Calculated properties

Within HISS, dititanium nitride (Ti₂N) [Pnnm] (keeping the Zr₂N lattice) is found to have a calculated band-gap energy of 0.00 eV. Within PBE0, ScInGaN3 [P3m1] (+1.5% uniaxial strain along [0001], other dimensions held) is found to have a calculated band-gap energy of 3.37 eV. LaAu₂Zn₂ [I4/mmm] (uniaxial [001] strain of +1%) was studied in PBEsol, where its calculated band-gap energy equals 0.00 eV. Ra2TeF2 [I4/mmm] was studied in HSE06, where its calculated band-gap energy equals 3.31 eV. Within mBEEF, In7N2P4As [R3m] (-0.75% uniaxial strain along [11-20]) is found to have a calculated band-gap energy of 0.00 eV. Within PBE0, Sr2ZnSbBi [Cmc21] (remark: doubtful: a reported test of magnetic order or of stability may not show what is said of it) is found to have a calculated band-gap energy of 1.22 eV. AlB₄N₅ [Imm2] (pressure: 12 GPa) was studied in MN15, where its calculated band-gap energy equals 6.40 eV. Within PBEsol, SrCoO₆Br [P312] is found to have a calculated band-gap energy of 0.71 eV. Cs2PbClI5 [I4mm] was studied in TASK, where its calculated band-gap energy equals 0.00 eV. TaRu3Co2 [P-6m2] was studied in PBEsol, where its calculated band-gap energy equals 0.00 eV. Within HSE06, Sn₂Se [P6₃/mmc] is found to have a calculated band-gap energy of 0.00 eV. Hf₃NbRu₂Zn₂ [I4mm] was studied in PBEsol, where its calculated band-gap energy equals 0.00 eV. PdAu₂Sn₄ [R-3m] (uniaxial [0001] strain of +1%) was studied in r2SCAN, where its calculated band-gap energy equals 0.00 eV. Within HSE06, strontium telluride (SrTe) [P6₃/mmc] is found to have a calculated band-gap energy of 2.63 eV. In experiments on SrTe (Fm-3m), the smallest direct gap is 3.6 eV (optical spectroscopy). Within LDA, silver dicyanamide (AgC₂N₃) [Pnma] is found to have a calculated band-gap energy of 3.46 eV. Ti₂TaGe [Fm-3m] (keeping the Ti₂TaSn lattice) was studied in HSE12, where its calculated band-gap energy equals 0.00 eV. Within HSE06, 8H-zinc sulfide ((10-10) plane strained biaxially by -1.2%) is found to have a calculated band-gap energy of 3.34 eV. As measured, unstrained ZnS (8H, P63mc) has a band gap of 3.83 eV. Within SCAN, TaPd₆Zn [P4/mmm] is found to have a calculated band-gap energy of 0.00 eV. AgAlSe2 [P-4m2] (+1.2% biaxial strain in the (001) plane) was studied in r2SCAN, where its calculated band-gap energy equals 1.24 eV. Measurements on unstrained AgAlSe2 (chalcopyrite, I-42d) find a band gap of 2.55 eV. Within HSE06, infinite-layer SrCuO₂ ((001) plane strained biaxially by +1.6%) is found to have a calculated band-gap energy of 0.00 eV. When SrCuO2 (Cmcm) is measured, the optical gap is 1.42 eV (roughly, for light polarised along the Cu–O chains, at 300 K, by optical absorption and photoreflectance, on a single crystal). Ag₂HgSnSe₄ [I-42m] was studied in HSE06, where its calculated band-gap energy equals 0.43 eV. V3WSi2 [Fmm2] (on the lattice of Ta3WSi2) was studied in HSE12s, where its calculated band-gap energy equals 0.00 eV. Within sX-LDA, MgTe [P42/mnm] is found to have a calculated band-gap energy of 2.65 eV. Measurements on MgTe (phase not stated) find a band gap of 3.49 eV. Within HSE12s, MgLuNO [P4/mmm] (keeping the MgScNO lattice) is found to have a calculated band-gap energy of 1.79 eV. Cs₂NaRhCl₆ [Fm-3m] was studied in HSE06, where its calculated band-gap energy equals 3.06 eV. ilmenite NiTiO3 [R-3] (+4.5% uniaxial strain along [1-100]) was studied in r2SCAN0 (remark: not the ground state), where its calculated band-gap energy equals 5.48 eV. Within GW (G0W0@r2SCAN), Na₄Au₂PSb [Amm2] is found to have a calculated band-gap energy of 0.77 eV. Within EV93, Ba₃MgO₄ [R-3c] is found to have a calculated band-gap energy of 2.59 eV. MoSiB₄ [P6/mmm] was studied in HSE06, where its calculated band-gap energy equals 0.00 eV. Mg₄GeSe₅ [I4/m] was studied in LDA, where its calculated band-gap energy equals 0.95 eV. Ti2Cu [Fmmm] was studied in optPBE-vdW, where its calculated band-gap energy equals 0.00 eV. AgMgAsS4 [I-4] was studied in AM05, where its calculated band-gap energy equals 1.58 eV.